Task: estimate the hybrid DFT (HSE06) result for PdCu4Mg3Zn (Fmm2, No. 42) (remark: doubtful: it includes the strain energy of another functional's geometry).
Answer: energy of formation -0.21 eV/atom

Q: What does hybrid DFT (HSE06) give for Lu2C2N4O (C2/c, No. 15) (under biaxial strain of -0.5% in the (001) plane)?
A: The lattice constant a is 12.59 Å, the lattice constant b is 5.754 Å, the lattice constant c is 5.780 Å, the density is 7.286 g/cm³, the mean distance to the nearest neighbour is 1.564 Å and the shortest distance from N to its first shell of neighbours is 1.218 Å.

Q: What does hybrid DFT (HSE06) give for NaAgIn2Se4 (Aem2, No. 39) (remark: doubtful: it includes the strain energy of another functional's geometry)?
A: The energy relative to the I-4 order is 45.96 meV/atom.

Q: What does HSE06+D3 give for Sn2PtS3Se3 (P3m1) (at 1.5 GPa)?
A: The volume is 21.9 Å³/atom.

Q: What does hybrid DFT (HSE06) give for MoCo2NiSi5 (Cm, No. 8) (remark: doubtful)?
A: The theoretical smallest direct gap is 0.922 eV.

Task: estimate the HISS result for HfZr2VN4 (C2) (spins ferromagnetic).
Answer: net moment 0.29 μB/atom

Q: What does DFT (PBEsol) give for Nb2Au (C2/m)?
A: The volume is 17.4 Å³/atom.

Task: estimate the DFT-LDA result for CO2 (P42/mnm) (remark: without LO-TO splitting).
Answer: top optical phonon 2386 cm-1
In experiments on CO2 (alpha-CO2 (cubic), Pa-3), the highest zone-centre phonon is 2344 cm⁻¹ (film, 65 K, infrared transmission spectroscopy).

Q: What does RPA@r2SCAN give for RuAl2 (Cmcm, No. 63)?
A: The energy relative to the Fddd structure is 93.35 meV/atom.

Q: What does DFT (PBEsol) give for NpSi (P21/m) (+1.5% biaxial strain in the (100) plane) (remark: doubtful: this method may have relaxed the cell to another structure than the given one)?
A: The lattice constant a is 4.775 Å, the lattice constant b is 3.634 Å, the lattice constant c is 8.728 Å, the density is 11.63 g/cm³, the mean distance to the nearest neighbour is 2.647 Å and the shortest distance from Np to its first shell of neighbours is 2.856 Å.

Task: estimate the r2SCAN+D3(BJ) result for C6H7NO3 (P21/m) (at 3 GPa) (remark: without LO-TO splitting).
Answer: top optical phonon 3278 cm-1

Task: estimate the MACE-MPA-0+D3(BJ) (machine-learned potential) result for C18H4Cl4P4S4 (P-1, No. 2).
Answer: volume 15.5 Å³/atom

Task: estimate the GW (G₀W₀@r2SCAN) result for coesite (silicon dioxide) (C2/c, No. 15) (under biaxial strain of +1.6% in the (010) plane).
Answer: theoretical band gap 8.82 eV
In experiments on unstrained SiO2 (amorphous, fused silica), the band gap is 8.9 eV.

Q: What does PET-MAD-S 1.6 (machine-learned potential) give for SnAg2SbBi2 (Cm) (remark: doubtful: it relaxed to a cell whose proportions differ from the given one's by over 8%)?
A: The energy of formation is 0.15 eV/atom.

Task: estimate the r2SCAN+rVV10 result for Na2OsCl6 (R-3, No. 148) (-1.5% biaxial strain parallel to (0001), zero out-of-plane strain).
Answer: largest spin moment on one atom 1.335 μB, energy relative to the unstrained cell 1.810 meV/atom and mean in-plane stress, positive in tension -0.870 GPa

Task: estimate the TASK result for GaAl4AsSb4 (Imm2, No. 44) (at p = 1 GPa).
Answer: hole mass (harmonic mean over directions) 0.225 m_e

Q: What does MS-B86bl give for Pt3Ni (P4/mmm, No. 123)?
A: The volume is 13.9 Å³/atom.

Task: estimate the MS0 result for Ca2FeN2 (C2/m, No. 12) (remark: not the ground state; doubtful: the average over energy may be far from the value at the Fermi level itself, and can even change the other way).
Answer: density of states within about 0.2 eV of the Fermi level 0.114 states/eV per atom

Q: What does DFT-LDA give for Mg2Fe3Al (R-3m, No. 166)?
A: The bulk modulus is 112 GPa.

Q: What does rev-vdW-DF2 give for 4Ha-tantalum(IV) selenide?
A: The density of states within about 0.4 eV of the Fermi level is 0.678 states/eV per atom.

Q: What does DFT (PBEsol) give for Na2Mn3Cl8 (R-3m, No. 166) (parallel spins)?
A: The largest spin moment on one atom is 4.325 μB.

Q: What does DFT (r2SCAN) give for X2-Sc2SiO5 (C2/c) (+1.5% biaxial strain in the (001) plane, other dimensions held)?
A: The mean distance to the nearest neighbour is 1.783 Å, the shortest distance from O to its first shell of neighbours is 1.627 Å and the longest distance from O to its first shell of neighbours is 2.381 Å.

Task: estimate the PET-OMat-S (machine-learned potential) result for Zr2Ti2Ru3N7 (R3m).
Answer: energy of formation -0.79 eV/atom

Task: estimate the rev-vdW-DF2 result for Pb5GeO8 (P-1, No. 2).
Answer: volume 16.4 Å³/atom